PET-OMat-S (machine-learned potential) gives the neutral silver vacancy in VAg3Se4 (P-43m, #215) (32-atom simulation cell, with respect to the elemental phases) an energy of formation of 0.47 eV. LDA predicts that the (11-20) surface of KCrO2 (P63/mmc) (7.6 Å film) (remark: not the ground state; doubtful: it includes the strain energy of another functional's geometry) has a surface formation energy of 1.31 J/m². SCAN+rVV10 predicts that a (1 0 0) slab of Ga3RhLa (I4mm, #107) (t_film = 8.6 Å) has a near-Fermi-level density of states (DOS, window half-width ≈ 0.2 eV) of 0.559 states/eV per atom. rMS-RPBEl predicts that CrAs2 (Cmc21, #36) has a theoretical band-gap energy of 0.00 eV. TM predicts that W2Ta2Zr3HfSi4 (Pm, #6) (remark: doubtful: it includes the strain energy of another functional's geometry) has a mixing enthalpy with respect to Pmn21 Hf2TaWSi2 and Pmn21 Zr2TaWSi2 of 0.369 meV/atom. LDA gives the neutral calcium vacancy in Sn2In3CoCa3 (P-62m, #189) (calculated in a cell of 27 atoms) a near-Fermi-level density of states (DOS, window half-width ≈ 0.4 eV) of 0.589 states/eV per atom. HSE06 gives a neutral Zn-on-Cu antisite in Mg2Cu3Zn (P63/mmc) (36-atom cell) a near-Fermi-level density of states (DOS, window half-width ≈ 0.4 eV) of 0.279 states/eV per atom. r²SCAN predicts that a tin-for-magnesium substitution (12-fold site) in anticotunnite Mg2Si (site fraction 1/16) has a substitution energy E_sub of 0.99 eV. HSE06 gives zinc-blende CuCl (F-43m, #216) a theoretical band-gap energy of 1.74 eV. In experiments on it, the band gap is 3.39 eV (2 K). LDA gives the (001) surface of LaRhSn2 (Cmcm) (9.2 Å film) a WF of 4.28 eV. PET-MAD-S 1.6 (machine-learned potential) gives In3Sc6Cd2Mg (C2/m, #12) an average volume per atom of 22.2 Å³ per atom. SevenNet-0 (machine-learned potential) gives MnNaKH6 (F-43m, #216) a formation energy of -0.10 eV/atom. rVV10 gives an iridium-for-tungsten substitution in 2H-WSe2 (site fraction 1/8) a theoretical E_LUMO − E_HOMO of 0.000 eV. PBEsol predicts that a (110) film of Tl5BiTe4 (about 9 Å thick (on the ordered crystal's own axes), with Rb for the outermost Tl) has a mean nearest-neighbour distance of 3.114 angstrom, a z_max − z_min of the atomic positions of 8.505 angstrom and a minimum distance d_min from a substitution site to any atom in the rest of the slab of 3.534 angstrom. HSE06 predicts that an arsenic-for-tellurium substitution in HgRbCsTe (F-43m, #216) (site fraction 1/8) has a total magnetization of the cell of 1 Bohr magnetons. r²SCAN predicts that a sulfur-for-fluorine substitution (3-fold site) in ThNa2F6 (P321, #150) (site fraction 1/18) has a substitution energy E_sub of 5.65 eV.